Computed values

delafossite copper indium oxide was studied in optB86b-vdW, where its volume equals 13.9 Å^3/atom. As measured, it has a volume of 13.60 Å³/atom (diffraction). La3Pd4Si4 (Immm, no. 71) was studied in r²SCAN, from the Fermi surface, where its average plasma frequency equals 3.41 eV. Within PBEsol, SrTl7 (Fm-3m, no. 225) is found to have a net spin moment of 0.00 μ_B/atom. Within r²SCAN+rVV10, Pb2SeBr2 (Pnma, no. 62) is found to have a mass density of 7.11 g/cm3, an energy relative to competing phases of 36 meV per atom and a cohesive energy of 3.24 eV atom⁻¹. Within r2SCAN, YScAl2C2O2 (R-3m) is found to have a net spin moment of 0.00 μ_B/atom. Within r2SCAN, Y2N (R-3m, no. 166) is found to have a max. atomic moment of 0.13 μ_B, a net magnetization of 0.00 T, an abs((N_↑ − N_↓)/(N_↑ + N_↓)) at EF of 0.0 % and an energetic preference for ferromagnetism over the lowest-lying alternative ordering of -15 meV per magnetic atom. Within r²SCAN, for the best-conducting or the mean polarisation, ScNb3S8 (P-3m1, no. 164) is found to have a lowest plasmon energy (best-conducting or mean polarization) of 1.09 eV. Within optB86b-vdW, strontium hydride fluoride (SrHF) (P4/nmm, no. 129) is found to have a mass density of 3.63 g/cm3 and an energy relative to competing phases of 22 meV per atom. bismuth oxide (Bi2O3) (P-3m1, no. 164) was studied in HSE06, where its computed smallest direct band-gap energy Eg,dir equals 2.41 eV. When Bi2O3 (β, tetragonal, P-421c) is measured, the band gap is 2.58 eV. Within r²SCAN, harmonic, VNiB3 (Cmcm, no. 63) (element: Ni) is found to have a r2SCAN rms vibrational amplitude of Ni per Cartesian direction at 298 K of 0.062 Å. Within r²SCAN, from the Fermi surface, NaMo6Se2S6 (R-3, no. 148) is found to have an average plasma frequency of 1.44 eV. Within PBE0, NaCON (R-3c, no. 167) is found to have a computed energy gap of 7.19 eV. In experiments on it, the optical gap is 5.06 eV (powder, UV/Vis absorption edge). Within r²SCAN+rVV10, LiCrSn2Se6 (C2/m) is found to have a highest hole effective mass in any crystal direction of 3.61 m₀, a VB1–VB2 splitting at the VBM of 0.21 eV, a smallest splitting between the lowest and next conduction bands near the conduction band minimum of 0.24 eV and a smallest energy separation to the next band among states near the valence band maximum of 0.07 eV. RbGeF3 (Amm2) was studied in r2SCAN (remark: without LO-TO splitting), where its maximum zone-center phonon frequency (no LO-TO splitting) equals 493 cm^-1. Be2Zn (Fd-3m, no. 227) was studied in r2SCAN, where its mass density equals 4.70 g/cm3, its cohesive energy equals 2.98 eV atom⁻¹ and its D(EF) equals 0.112 per eV per atom. Fe2Pd5In (P4/mmm, no. 123) was studied in r2SCAN, where its mass density equals 10.56 g/cm3, its energy relative to competing phases equals 2 meV per atom, its cohesive energy equals 4.34 eV atom⁻¹ and its D(EF) equals 0.60 per eV per atom. defect chalcopyrite mercury gallium telluride was studied in r²SCAN+rVV10, where its net spin moment equals 0.00 μ_B/atom. Within r2SCAN, Ti3InN (Pm-3m) is found to have a mass density of 6.13 g/cm3, an energy relative to competing phases of 28 meV per atom, a cohesive energy of 5.22 eV atom⁻¹ and a D(EF) of 0.43 per eV per atom. When it is measured, the density is 6.15 g/cm³ (cubic, X-ray density). SrPt2Cd2 (P4/mmm, no. 123) was studied in r2SCAN, where its net spin moment equals 0.00 μ_B/atom. Within r2SCAN, KAlTe2 (C2/c) is found to have a ΔHf of -0.97 eV atom⁻¹. NaAu4Zn2 (I4/mmm, no. 139) was studied in r2SCAN, where its volume equals 17.7 Å^3/atom. SrNiAl2O6 (P-31m, no. 162) was studied in r²SCAN+U, where its ΔHf equals -2.65 eV atom⁻¹. Within r2SCAN, Co2AsP3 (P21, no. 4) is found to have a computed energy gap of 0.59 eV. La5As2O10(N3) (C2/m, no. 12) was studied in r2SCAN, where its optical dielectric constant equals 4.09. willemite (zinc silicate) was studied in r²SCAN+rVV10, where its volume equals 12.3 Å^3/atom. Experiment gives it a volume of 12.46 Å³/atom (diffraction). Within an optimally tuned hybrid (PBE-based, with a spin-orbit correction), pyrochlore yttrium dititanate is found to have a computed optimally tuned hybrid-functional separation between the lowest direct gap and the fundamental gap of 0.00 eV. Within r2SCAN, LiCaAl4 (F-43m) is found to have a color coordinate difference a* − b* of 13. PdCu4Ga2 (R-3m, no. 166) was studied in PBEsol, where its net spin moment equals 0.00 μ_B/atom. Within r²SCAN+rVV10, Pb2Bi2Te5 (P-3m1, no. 164) is found to have a mass density of 7.70 g/cm3, an energy relative to competing phases of 68 meV per atom, a cohesive energy of 2.95 eV atom⁻¹ and a D(EF) of 0.07 per eV per atom. Experiment gives Pb2Bi2Te5 (Pb2Bi2Se5 type, P-3m1) a density of 8.1 g/cm³ (film, from lattice parameters, electron diffraction). Within PBE, Zr2CuAl (Fm-3m) is found to have a volume of 18.6 Å^3/atom. carbon tetraiodide (CI4) (I-42m, no. 121) was studied in r²SCAN+D4, where its volume equals 38.0 Å^3/atom. potassium tetrasilicate (K2Si4O9) (P212121, no. 19) was studied in r²SCAN, of the electrons alone, at long wavelengths, where its refractive index equals 1.556 and its linear birefringence equals 0.015. In experiments on K2Si4O9 (amorphous), the refractive index is 1.495 (at 589 nm).